According to r2SCAN with the coupling to phonons, Ga$_{5}$Rh$_{3}$Y$_{2}$ (space group Ibam) has a Sommerfeld coefficient γ in r2SCAN, with any correction for spin-orbit coupling of 10.54 mJ/(mol K²).
According to HSEsol, NbSe$_{4}$Tl$_{3}$ (space group I$\bar{4}$3m) has a volume of 29.9 Å³/atom.
At the Boltzmann equation in r2SCAN, with Ti's mass set to 178.5 level, O$_{4}$SiTi (space group I4$_{1}$/amd) (temperature: 300, mass of: Ti, mass: 178.5) shows a share of the lattice thermal conductivity that is tunnelling between modes at 300 K by the Boltzmann equation in r2SCAN, with one element's mass changed of 6.95 %, a share of the heat-carrying phonons' scattering that is by four-phonon collisions at 300 K by the Boltzmann equation in r2SCAN, with one element's mass changed of 8.5 %, a free path beyond which half of the heat is carried at 300 K by the Boltzmann equation in r2SCAN, with one element's mass changed of 14.8 nm, a lattice thermal conductivity along a at 300 K by the Boltzmann equation in r2SCAN, with one element's mass changed of 7.42 W/(m K), a lattice thermal conductivity along b at 300 K by the Boltzmann equation in r2SCAN, with one element's mass changed of 7.42 W/(m K) and a lattice thermal conductivity along c at 300 K by the Boltzmann equation in r2SCAN, with one element's mass changed of 7.07 W/(m K).
At the r2SCAN meta-GGA level, AlB2-type B$_{2}$Zr shows a shear modulus of 239 GPa and a Young's modulus of 540 GPa. When it is measured, the shear modulus is 225 GPa (ceramic) and the Young's modulus is 503 GPa (297 K).
At the Boltzmann equation in r2SCAN+rVV10 level, BrNdSi (space group P$\bar{3}$m1) (remark: relaxed again to a c axis 7% shorter than its try's) shows a share of the lattice thermal conductivity that is tunnelling between modes at 300 K by the Boltzmann equation in r2SCAN of 1.19 % and a mean width of the phonons, as a share of their frequency, in r2SCAN at 300 K of 1.3 %.
According to phonons alone in PBEsol, at 300 K, BLaNNi (space group P4/nmm) has a mean free path of electrons at 300 K of 5.8 nm.
According to r2SCANh, hexagonal Ga$_{2}$S$_{3}$ (space group P6$_{1}$) has an electronic permittivity of 5.23, a lowest optical vibration at Γ of 46 cm⁻¹ and a highest vibration at Γ, with the longitudinal shift of 434 cm⁻¹. In the lab, Ga2S3 (γ, F-43m) shows an electronic permittivity of 5.8 (298 K, infrared reflectivity).
At the ensemble Monte Carlo (on r2SCAN's valleys corrected by HSE06, with an input set by hand) level, AsBe$_{2}$Ge$_{2}$P$_{3}$ (space group C2) (bands: hse06, direction: fastest, kelvin: 300, field: 100, length: 50, mass: 0.175, alpha: 0.4) (remark: with an input chosen by hand) shows an electron mobility along the field by Monte Carlo of 1600 cm²/(V s).
According to Meep, on r2SCAN+rVV10, Ge$_{2}$NiY$_{3}$ (space group Pnma) has a wire-grid extinction ratio at 193 nm of 20.2 dB and a wire-grid transmittance at 193 nm of 30 %.
According to PBEsol, quasi-harmonic to first order, BaGd$_{2}$NiO$_{5}$ (space group Immm) has a mean linear thermal expansion at 300 K by PBEsol of 12.5 10⁻⁶/K, a mean linear thermal expansion from 300 to 1000 K by PBEsol of 13.6 10⁻⁶/K, a mean Grüneisen parameter at 300 K by PBEsol of 1.99 and a thermal pressure coefficient at 300 K by PBEsol of 5.18 MPa/K.
According to DFT (PBEsol), HfO2 (space group Pca21) has a depth of the self-trapped electron's level by the polaron equations of 1.12 eV, a largest move of an atom round the self-trapped electron of 0.260 Å, a root-mean-square radius of the self-trapped electron of 3.1 Å, an electron self-trapping energy by the polaron equations of 0.31 eV, a depth of the self-trapped hole's level by the polaron equations of 1.79 eV and a largest move of an atom round the self-trapped hole of 0.17 Å.
At the r2SCAN meta-GGA level, PZr$_{3}$ (space group P4$_{2}$/n) shows a bulk modulus of 129 GPa.
According to an independent-particle absorption spectrum (r2SCAN, shifted to HSE06's gap), B4 MgSe has a theoretical height of the onset of absorption above the band gap of 0.07 eV, a birefringence at 589 nm of 0.021 and a refractive index at 589 nm of 2.16. When MgSe (phase not stated) is measured, the refractive index is 2.48 (at 589 nm).
According to r2SCAN+U, Ba2CaCoCr2F14 (space group C2/c) has a free path beyond which half of the heat is carried at 300 K by the Boltzmann equation in r2SCAN+U of 11.3 nm and a share of the heat-carrying phonons' scattering that is by four-phonon collisions at 300 K by the Boltzmann equation in r2SCAN+U of 14.2 %.
At the r2SCAN meta-GGA level, the spinel Cr$_{2}$HgO$_{4}$ (100) surface shows a work function of 5.11 eV.
According to phonons alone in r2SCAN, at 300 K, C$_{5}$Nb$_{5}$Ti (space group Cm) (spin-orbit: if heavy) has a phonon-limited resistivity at 300 K of 28.91 μΩ cm and a mean free path of electrons at 300 K in r2SCAN, with any correction for spin-orbit coupling of 7.3 nm.
At the strained cells' levels (r2SCAN, without spin-orbit coupling) level, Al2SbAs (space group I-42d) shows a holes' deformation potential of 2.0 eV.
According to Boltzmann equation in the hybrid HSE06, with Ba's mass set to 24, BaFe$_{4}$O$_{8}$Sr (space group P$\bar{3}$1m) (temperature: 300, mass of: Ba, mass: 24.0) (remark: without scattering by spins) has a mean lattice thermal conductivity at 300 K by the Boltzmann equation in HSE06, with one element's mass changed of 1.74 W/(m K), a lattice thermal conductivity in its best direction at 300 K by the Boltzmann equation in HSE06, with one element's mass changed of 1.78 W/(m K), a lattice thermal conductivity in its worst direction at 300 K by the Boltzmann equation in HSE06, with one element's mass changed of 1.68 W/(m K), a ratio of the best direction's lattice thermal conductivity to the worst's at 300 K by the Boltzmann equation in HSE06, with one element's mass changed of 1.06, a mean lattice thermal conductivity with one isotope of each element at 300 K by the Boltzmann equation in HSE06, with one element's mass changed of 1.75 W/(m K) and a lattice thermal conductivity along a at 300 K by the Boltzmann equation in HSE06, with one element's mass changed of 1.78 W/(m K).
According to HSE06 hybrid DFT, AsInSeZn (space group Pmn2$_{1}$) (temperature: 300) has a lattice thermal conductivity along c at 300 K by the Boltzmann equation in HSE06 of 9.58 W/(m K).
At the r2SCAN+rVV10 level, the AsSe$_{2}$ (010) surface (space group P2$_{1}$) shows a surface energy of 0.22 J/m2.
According to r2SCAN+rVV10, Pd$_{3}$SnSr$_{3}$ (space group Cmcm) has an energy of formation of -0.68 eV/atom.
At the Boltzmann equation in r2SCAN level, Cu$_{4}$O$_{17}$W$_{5}$ (space group P$\bar{1}$) shows a share of the lattice thermal conductivity that is tunnelling between modes at 300 K by the Boltzmann equation in r2SCAN of 45.59 % and a mean width of the phonons, as a share of their frequency, in r2SCAN at 300 K of 6.4 %.
At the r2SCAN+rVV10 level, tetragonal Bi$_{2}$Nb$_{2}$O$_{9}$Pb shows a volume of 13.3 Å³/atom. As measured, it has a volume of 13.78 Å³/atom (diffraction).
According to r2SCAN+U, Ba2YFeO5 (space group P21/c) has a net moment of 0.00 μB/atom.